Calculated properties

DFT (r2SCAN) gives CaSn4 (space group Cmcm, No. 63) a total magnetic moment per atom of 0.00 μ_B/atom.
DFT (r2SCAN) predicts that the (100) surface of triclinic WO3 (space group P-1) has a γ_surf of 1.00 J/m².
DFT (r2SCAN) predicts that Gd2Ge2O7 (space group P1) has a volume per atom of 13.0 Å³ per atom. Experimentally, it has a volume of 13.02 Å³/atom (diffraction).
G0W0 from r2SCAN predicts that TlBaSn2O6 (space group Fm-3m, No. 225) has a quasiparticle band narrowing at the Fermi energy (G₀W₀ on top of r²SCAN) of -7 %, a G0W0 occupied bandwidth (r2SCAN starting point) of 9.77 eV and a G0W0 quasiparticle weight at the Fermi level (r2SCAN starting point) of 0.55.
at 0 K, r2SCAN+rVV10 gives NaPrSnSe3 (space group P3m1) a largest component of the clamped Pockels tensor of 10.52 pm/V, a maximum n³r (clamped) of 209.5 pm/V and a constant-strain n³r normalised by the permittivity along the field for the most favourable direction of 11.05 pm/V.
PBEsol, with the gap widened to HSE06's predicts that CdAs2 (space group Pna21) (carriers: holes) has an electronic dielectric constant with a scissor shift to the HSE06 band gap of 10.3 and an ε_static (Eg widened to the HSE06 value) of 12.2.
r2SCAN+rVV10 predicts that the (101) surface of NbRhGe (space group Pnma) has a γ_surf of 2.64 J/m².
DFT (r2SCAN) predicts that pyrite-type SiN2 has a D_calc of 4.26 g/cc, a ΔE vs. competing phases of 375 meV atom⁻¹ and an atomization energy per atom of 5.37 eV/atom.
hybrid DFT (HSE06) predicts that Ti2PoO6 (space group P-1, No. 2) has a high-frequency relative permittivity of 5.53, a lowest Γ-point optical vibrational wavenumber of 75 cm^-1 and an ω_max(Γ) with LO–TO splitting of 842 cm^-1.
r2SCAN+rVV10 predicts that gold monosulfide (space group I41/a, No. 88) has a formation energy of -0.04 eV/atom.
DFT (r2SCAN) predicts that a (210)-oriented surface of perovskite SrRhO3 (space group Pnma, No. 62) has a γ_surf of 1.29 J/m².
DFT (r2SCAN) predicts that Fe8OsAl6Si9 (space group P-1, No. 2) has a volume per atom of 12.3 Å³ per atom.
DFT (r2SCAN) gives HfZrN2 (space group P4/mmm, No. 123) a D_calc of 10.48 g/cc, a ΔE vs. competing phases of 67 meV atom⁻¹ and a density of states at the Fermi level of 0.31 per eV per atom.
DFT (r2SCAN) gives rock-salt zinc(II) oxide (space group Fm-3m, No. 225) a modulus of rigidity of 75 GPa and an elastic modulus (E) of 198 GPa. Experimentally, ZnO (P63mc) has a shear modulus of 45.5 GPa (298 K, isotropic average from single-crystal elastic constants). Experimentally, ZnO (wurtzite, P63mc) has a Young's modulus of 124 GPa (Voigt average from measured single-crystal stiffnesses).
DFT (r2SCAN) predicts that a (110)-oriented surface of PtSiS (space group P213, No. 198) has a γ_surf of 1.52 J/m².
DFT (r2SCAN) predicts that Hf3Be4C5 (space group R-3m, No. 166) has a compression modulus of 227 GPa.